Computed values

Calculations on Rh₆CuNiAl₄ (I4/mmm, tetragonal) (-2.4% biaxial strain in the (001) plane) with PBEsol yield a lattice constant a of 4.089 Å, a lattice constant c of 18.15 Å, a density of 9.276 g/cm³, a mean distance to the nearest neighbour of 2.525 Å, a shortest distance from Al to its first shell of neighbours of 2.507 Å and a longest distance from Al to its first shell of neighbours of 3.096 Å.
With PET-OMat-S (machine-learned potential), we obtain for HgGe₂SnTe₄ (Cmmm, orthorhombic) a bulk modulus of 44 GPa.
With PBEsol, we obtain for Ba2HfSnS6 (Pmn21) an energy of formation of -1.5 eV/atom.
With PBEsol, we obtain for Sr₃Cd₂SnGe (C2/m, monoclinic) (remark: doubtful: it relaxed to a cell whose proportions differ from the given one's by over 8%) a theoretical band gap of 0.0 eV.
Calculations on CdAuF5 (P-1) (on the lattice of CaAuF5) with PBEsol yield an elastic Debye temperature of 183.2 K.
With HSE06, we obtain for Ta₂CoMo₆ (C2/m, monoclinic) an energy of formation of 0.0 eV/atom.
Calculations on MgHg₃Se₂Te₂ (Cmm2, orthorhombic) (on the lattice of MgCd3Se2Te2) with HSE06 (remark: doubtful) yield an extinction coefficient at 589 nm of 0.410.
With r2SCAN+SOC, we obtain for beta-GeTe (at 2 GPa) a volume of 26 Å³/atom. As measured, GeTe (Fm-3m) at ambient pressure has a volume of 27.27 Å³/atom (diffraction).
Calculations on In₃AlP₄ (R3̄m, rhombohedral) (+3% uniaxial strain along [0001], other dimensions held) with OFR2 (remark: doubtful) yield a density of states within about 0.2 eV of the Fermi level of 0.508 states/eV per atom.
Calculations on Y₃Cr₅O₁₂ (Ia3̄d, cubic) with PBEsol yield an energy of formation of -2.5 eV/atom.
With HSE06+D3(BJ), we obtain for SrBi2S4 (R-3m) (R-3m order with 40% unlike pairs) a theoretical band gap of 1.8 eV.
With PBEsol, we obtain for TiTaRh₅Pt (Pmm2, orthorhombic) (remark: without LO-TO splitting) a top optical phonon of 245 cm-1.
Calculations on In₅SbAlP₇ (R3m, rhombohedral) with r2SCAN yield a density of 4.330 g/cm³, a mean distance to the nearest neighbour of 2.522 Å, a lattice constant a of 4.129 Å, a lattice constant c of 73.23 Å and a mean distance from the Sb site to its 4 nearest neighbours of 2.743 Å.
With r2SCAN+D3(BJ)-ATM, we obtain for Zr₃AlN (Cmcm, orthorhombic) (+1.6% biaxial strain in the (010) plane) a density of states within about 0.2 eV of the Fermi level of 0.514 states/eV per atom.
With r2SCAN+D3(BJ), we obtain for CO₂ (R3̄c, rhombohedral) a volume of 14 Å³/atom. When CO2 (Pa-3) is measured, the volume is 14.82 Å³/atom (150 K, diffraction).
Calculations on Pd₂Ge (P6₃/mmc, hexagonal) with PBEsol (remark: doubtful: the cell is unstable against strain in DFT) yield an elastic constant C11 of 211.6 GPa, an elastic constant C12 of 237.4 GPa, an elastic constant C13 of 134.7 GPa, an elastic constant C33 of 225.0 GPa and an elastic constant C44 of 34.86 GPa.
Calculations on GeSSe (Ima2) with MGGAC yield a mean electron mass of 0.59 m_e.
With PET-OMat-S (machine-learned potential), we obtain for BaSrIr2Rh4In8 (P2/m) a volume of 23 Å³/atom.
Calculations on ZrFeCoGa (F4̄3m, cubic) with PBEsol+DMFT yield a largest lasting moment of a d shell in the paramagnet of 0.218 μB, a largest instantaneous moment of a d shell of 1.699 μB and a mass enhancement of the quasiparticles of 1.484.
Calculations on SrTa2Sb2O11 (Cm) with PET-MAD-S 1.6 (machine-learned potential) yield a volume of 15 Å³/atom.
Calculations on Ti4Ni4GeSi3 (Pm) with PET-OMat-S (machine-learned potential) yield a shear modulus (Hill average) of 83.72 GPa, a Young's modulus (Hill average) of 214.6 GPa, a Poisson's ratio (Hill average) of 0.281, a longitudinal speed of sound in a polycrystal of 6.756 km/s, a transverse speed of sound in a polycrystal of 3.727 km/s and an elastic Debye temperature of 520.7 K.
Calculations on Cs₄KCuO₂S (P4/mmm, tetragonal) with DD-r2SCANH yield a theoretical smallest direct gap of 3.341 eV.
Calculations on C₉H₆AuClN₃PS₃ (P1̄, triclinic) (at 6 GPa) with r2SCAN+D4 (remark: doubtful) yield a mean electron mass of 3.49 m_e.
With LDA, we obtain for Fe5Ga (C2/m) (spins ferromagnetic) a density of states within about 0.2 eV of the Fermi level of 0.949 states/eV per atom, a spin polarisation near the Fermi level of 1.72 % and a largest spin moment on one atom of 2.078 μB.
With rev-vdW-DF2, we obtain for C₄H₈N₃O₄As (P1, triclinic) (remark: doubtful) a hole mass (harmonic mean over directions) of 4.989 m_e.
Calculations on MnCo3 (P63/mmc) (+2% biaxial strain in the (0001) plane, other dimensions held) with r2SCAN (remark: doubtful) yield an energy relative to the unstrained cell of 12.62 meV/atom and a mean in-plane stress, positive in tension of 8.547 GPa.
With HSE06, we obtain for V₃S₂Te₄ (P3m1, trigonal) a net moment of 0.4 μB/atom.
Calculations on RbLi2BrCl2 (Immm) (-0.8% uniaxial strain along [010]) with TASK yield a mean electron mass of 0.47 m_e.
With optB88-vdW, we obtain for BaCu₂O₂ (I4₁/amd, tetragonal) a theoretical band gap of 1.5 eV.
With r2SCAN, we obtain for brownmillerite Sr₂In₂O₅ (-1% uniaxial strain along [010]) an energy relative to the unstrained cell of 0.678 meV/atom and a uniaxial stress, positive in tension of -1.268 GPa.
With PBEsol, we obtain for rutile-type IrO₂ a volume of 11 Å³/atom. Experimentally, it has a volume of 10.68 Å³/atom (diffraction).
Calculations on GeSi₄C (Imm2, orthorhombic) (+0.8% uniaxial strain along [010]) with r2SCAN yield a lattice constant a of 3.630 Å, a lattice constant b of 10.98 Å, a lattice constant c of 5.121 Å, a density of 3.205 g/cm³, a mean distance to the nearest neighbour of 2.076 Å and a shortest distance from Si to its first shell of neighbours of 1.899 Å.